Calculated properties

At the PBE level, InSc3O6 (space group Cm) shows a cell volume per atom of 13 Å³/atom.
According to PBEsol, AlMn2ScAs (space group I4mm) (ferromagnetically ordered) has a cell volume per atom of 15 Å³/atom.
At the r2SCAN level, Pd4GeSi3 (space group R3) shows a cell volume per atom of 15 Å³/atom.
According to PBE, PdCuAuSn (space group F-43m) (at 5 GPa) has a cell volume per atom of 16 Å³/atom.
According to PET-OMAD-S (machine-learned potential), SnGeSi2O8 (space group Immm) (at 12 gigapascals) has a cell volume per atom of 9 Å³/atom.
Experimentally, unstrained CuBr (F-43m) has a volume of 23.03 Å³/atom (diffraction). At the GFN1-xTB (tight binding) level, γ-copper monobromide (space group F-43m) ((111) in-plane biaxial strain of -1%) shows a cell volume per atom of 24 Å³/atom.
In experiments on unstrained ZnGeAs2 (I-42d), the volume is 22.40 Å³/atom (diffraction). According to r2SCAN, chalcopyrite ZnGeAs2 (space group I-42d) (+1.5% uniaxial strain along [001]) has a cell volume per atom of 23 Å³/atom.
At the rev-vdW-DF2 level, GeSb2S2Te2 (space group R3m) (at 2 gigapascals) shows a cell volume per atom of 25 Å³/atom.
As measured, unstrained ZrGeO4 (I41/a) has a volume of 10.41 Å³/atom (diffraction). According to PBEsol, ZrGeO4 (space group I41/a) (+1.5% uniaxial strain along [001]) has a cell volume per atom of 10 Å³/atom.
At the PBE level, AlLuGa2O6 (space group R3) (+1% axial strain in the [0001] direction) shows a cell volume per atom of 11 Å³/atom.
According to PBE, Na6AsPO8 (space group P23) (at 7.5 gigapascals) has a cell volume per atom of 13 Å³/atom.
According to PET-OMat-S (machine-learned potential), Al6N5P (space group P3m1) has a cell volume per atom of 12 Å³/atom.
At the MACE-MPA-0 (machine-learned potential) level, GaPt8Sc2Sb (space group R3m) shows a cell volume per atom of 18 Å³/atom.
At the PBEsol level, Zr2W3Hf3C4 (space group P3m1) shows a cell volume per atom of 15 Å³/atom.
According to PBEsol, PbTiBa2O6 (space group Fm-3m) ((001) in-plane biaxial strain of -3.6%) has a cell volume per atom of 13 Å³/atom.
According to rev-vdW-DF2, SnSiWO6 (space group R3) has a cell volume per atom of 13 Å³/atom.
Experimentally, S (Fddd) has a volume of 25.78 Å³/atom (diffraction). According to r2SCAN+D3(BJ), elemental sulfur (S) (space group P3_221) has a cell volume per atom of 24 Å³/atom.
According to PBE, Zn2STe (space group R3m) has a cell volume per atom of 25 Å³/atom.
At the PET-OMAD-S (machine-learned potential) level, GaInPAs (space group Cm) (-0.75% axial strain in the [010] direction) shows a cell volume per atom of 24 Å³/atom.
According to PBEsol, Mn3Cu3ZnAl5 (space group P4mm) (-1.6% uniaxial strain along [100]) has a cell volume per atom of 13 Å³/atom.
At the PBE level, Fe3Co (space group Cmmm) (+3% uniaxial strain along [010]) shows a cell volume per atom of 12 Å³/atom.
According to PBE, ZnCdO2 (space group P3m1) ((0001) in-plane biaxial strain of +2%) has a cell volume per atom of 15 Å³/atom.
Experimentally, ZnCr2S4 (Fd-3m) has a volume of 17.78 Å³/atom (diffraction). According to PBE, kalininite (zinc thiochromite) (ISPIN = 1) has a cell volume per atom of 17 Å³/atom.
At the rev-vdW-DF2 level, PbGe2C (space group P3m1) shows a cell volume per atom of 20 Å³/atom.